Q: What does r2SCAN+U give for Bi2FeNb3O12 [Pc]?
A: The calculated VBM–CBM gap is 2.63 eV.

Q: What does r2SCAN+U with the gap of HSE06, with independent particles give for FeRh15O24 [P1, triclinic]?
A: The 365 nm k value of the film is 1.84 and the film refractive index at 365 nm is 4.19.

Task: estimate the GGA-PBEsol result for Cs2Te2Se [Cc, monoclinic].
Answer: magnetic moment 0.00 μB per atom

Q: What does r²SCAN give for YTcRu [Cmcm, orthorhombic]?
A: The decomposition energy ΔEd (compound minus competing phases) is -26 meV/atom, the cohesive energy per atom is 5.85 eV atom⁻¹ and the N(EF) is 0.65 per eV per atom.

Task: estimate the the Boltzmann equation for a metal (on r2SCAN's electron-phonon coupling, with PBEsol's spin-orbit correction) result for Hf2ZnSi2As2 [P-4m2, tetragonal] (spin-orbit: if heavy).
Answer: ρph(300 K) from r2SCAN with any SOC correction 20.56 μΩ-cm, r2SCAN electron-phonon resistivity at room temperature in the lowest-resistivity direction, including any SOC correction 14.87 μΩ-cm, ratio of worst-direction to best-direction resistivity in r2SCAN, after any SOC correction 5.91, r2SCAN electron mean free path at room temperature, including any spin-orbit correction 15.7 nm, electron Drude lifetime τD at room temperature from r2SCAN, with spin–orbit correction if any 20.4 fs and ρ(300 K) for 8 nm × 8 nm wire (r2SCAN, SOC-corrected where applicable) 45.0 μΩ-cm

Task: estimate the r2SCAN+rVV10 result for Se8S [P2/c].
Answer: shear modulus 9 GPa and Young's modulus 24 GPa

Q: What does r²SCAN give for W3Be4C5 [P-6m2, hexagonal]?
A: The width of the energy window where the principal components of Re ε differ in sign is 0.00 eV, the metric chroma (C*) is 3, the color coordinate L* is 70, the a* value is 0.00, the b* is -3 and the flat-surface solar absorptance is 60 %.

Task: estimate the r2SCAN+rVV10 result for SnReO3 [R-3, rhombohedral].
Answer: bulk elastic modulus 53 GPa

Task: estimate the the RPA on formation and cohesion (on r2SCAN's orbitals) result for LiCu2Sn [P63/mmc, hexagonal] (remark: from white Sn).
Answer: formation energy E_f at the RPA level -0.25 eV atom⁻¹

Q: What does r²SCAN give for Hf4V3C3Cl7F [P3m1, trigonal] (wavelength: 555, thickness: 200)?
A: The minimum ħω_p over polarizations is 0.00 eV, the intermediate principal plasma energy normalized to the largest is 0.98, the power reflection coefficient at 555 nm is 16 %, the −Re(ε)/Im(ε) at a wavelength of 555 nm is 0.00, the color coordinate L* is 46 and the a* value is 0.00.

Task: estimate the derived from AMSET without the carriers' screening of phonons (r2SCAN's bands fitted to HSE06's, with spin-orbit coupling), and from the phonons' Boltzmann equation (r2SCAN) result for Hg3Zn4Se7 [P63, hexagonal] (temperature: 900, bands: hse06, carriers: electrons, doping: 19).
Answer: n-type zT_max at 900 K with κ_lat extrapolated from 300 K 0.77

Q: What does phonons alone in r2SCAN, at 300 K give for Ti5B4C3 [R-3m, rhombohedral]?
A: The mean free path of conduction electrons at room temperature with the r2SCAN meta-GGA is 24.7 nm.

Q: What does r²SCAN give for SrCaIn4As4 [P-3m1, trigonal]?
A: The calculated minimum direct energy gap is 0.17 eV.

Task: estimate the r²SCAN result for KBiTiVO6 [Pma2, orthorhombic].
Answer: ρ_calc 5.58 g cm⁻³, decomposition energy ΔEd (compound minus competing phases) 53 meV/atom and cohesive energy per atom 5.42 eV atom⁻¹

Q: What does HSE give for ZnWO4 (zinc tungsten oxide) [P2/c, monoclinic]?
A: The largest eigenvalue of the κl tensor at room temperature (HSE06 + BTE) is 5.54 W/m-K.

Q: What does phonons alone in r2SCAN, at 300 K give for Sr2YN2 [R-3m]?
A: The r2SCAN electron mean free path at room temperature, including any spin-orbit correction is 86.3 nm and the ρph(300 K) from r2SCAN with any SOC correction is 5.96 μΩ-cm.

Q: What does r²SCAN give for Ag3Ru4Te8SeCl [Pmn21, orthorhombic]?
A: The bulk elastic modulus is 86 GPa.

Task: estimate the r2SCAN+rVV10 result for Cd7ZnTe8 [F-43m, cubic].
Answer: shear modulus 15 GPa and Young's modulus 39 GPa

Q: What does r²SCAN give for C15 HfCo2 [Fd-3m, cubic]?
A: The ρ_calc is 12.03 g cm⁻³, the decomposition energy ΔEd (compound minus competing phases) is 22 meV/atom, the cohesive energy per atom is 5.55 eV atom⁻¹ and the N(EF) is 0.43 per eV per atom.

Task: estimate the r²SCAN result for Lu2W3O12 (lutetium tungstate) [R3, rhombohedral].
Answer: ρ_calc 4.81 g cm⁻³ and cohesive energy per atom 6.68 eV atom⁻¹

In the lab, Al2SiO5 (P-1) shows a thermal conductivity of 14.16 W/(m K) (kyanite, 293 K).
Task: estimate the Boltzmann equation in r2SCAN result for kyanite (Al2SiO5) [P-1, triclinic] (temperature: 300).
Answer: κl,avg (300 K, phonon BTE, r2SCAN) 23.33 W/m-K, smallest principal value of the lattice thermal conductivity tensor at room temperature calculated with the r²SCAN functional 21.2 W/m-K, ratio of maximum to minimum directional lattice thermal conductivity at room temperature from the Boltzmann transport equation with the r2SCAN functional 1.26, mean relative phonon linewidth at room temperature (BTE, r2SCAN) 0.76 % and wave-like tunneling fraction of the lattice thermal conductivity at room temperature from the Boltzmann transport equation with r2SCAN 3.60 %

Task: estimate the HSE06+D3 result for SiS2F12 [R-3, rhombohedral].
Answer: calculated VBM–CBM gap 7.28 eV

Q: What does r²SCAN give for the TaZn2Ga (111) surface [P4/mmm, tetragonal]?
A: The work function Φ is 4.71 eV.

Measurements on InP (F-43m) find a surface energy of 0.86 J/m² (single crystal, (110) face, indentation bend fracture).
Q: What does r²SCAN give for the zincblende indium monophosphide (331) surface (remark: may be polar)?
A: The surface energy per unit area is 0.98 J/m².

Q: What does AMSET without the carriers' screening of phonons (r2SCAN's bands fitted to HSE06's, with spin-orbit coupling) give for emplectite (BiCuS2) (temperature: 600, bands: hse06, carriers: electrons, doping: 19)?
A: The AMSET-calculated electron mobility μe at 600 K is 10 cm²/Vs, the AMSET-calculated n-type mobility at 600 K along the axis with the second-highest mobility is 7 cm²/Vs, the POP share of the total electron scattering rate at 600 K (pure crystal) is 91 %, the polar optical phonon scattering rate of electrons in the pure crystal at 600 K is 167.3 per ps, the electron drift mobility μ computed using AMSET at a carrier density of 10¹⁹ cm⁻³ and 600 K is 10 cm²/Vs and the electrical conductivity at an electron concentration of 10¹⁹ cm⁻³ and 600 K (AMSET) is 15 S/cm.

Experimentally, CuRhO2 (R-3m) has a band gap of 1.9 eV (3-layer polytype, powder, absorption edge in diffuse reflectance).
Task: estimate the HSE result for delafossite CuRhO2.
Answer: calculated VBM–CBM gap 2.25 eV

Q: What does Meep, on r2SCAN+D4 with the gap of HSE06 give for Li4Au2Te3 [P-3m1, trigonal]?
A: The WGP extinction ratio at 248 nm is 43.3 dB and the TM transmittance of the wire-grid polarizer at 248 nm is 40 %.

Q: What does r2SCAN+rVV10 give for Fe2HfGe [Fm-3m, cubic]?
A: The shear modulus is 129 GPa and the Young's modulus is 323 GPa.

Task: estimate the HSE result for AsP3 [R3].
Answer: volume 20.4 Å³/atom

In the lab, Bi4Te3 (R-3m) shows a density of 8.45 g/cm³ (pilsenite).
Task: estimate the r2SCAN+D4 result for pilsenite (Bi4Te3) [R-3m, rhombohedral].
Answer: ρ_calc 8.55 g cm⁻³, decomposition energy ΔEd (compound minus competing phases) 203 meV/atom and N(EF) 0.085 per eV per atom

Task: estimate the r²SCAN result for RbBiF4 [Ama2, orthorhombic].
Answer: formation enthalpy -2.74 eV atom⁻¹

Task: estimate the r²SCAN result for Y3AlC [Pm-3m].
Answer: formation enthalpy -0.53 eV atom⁻¹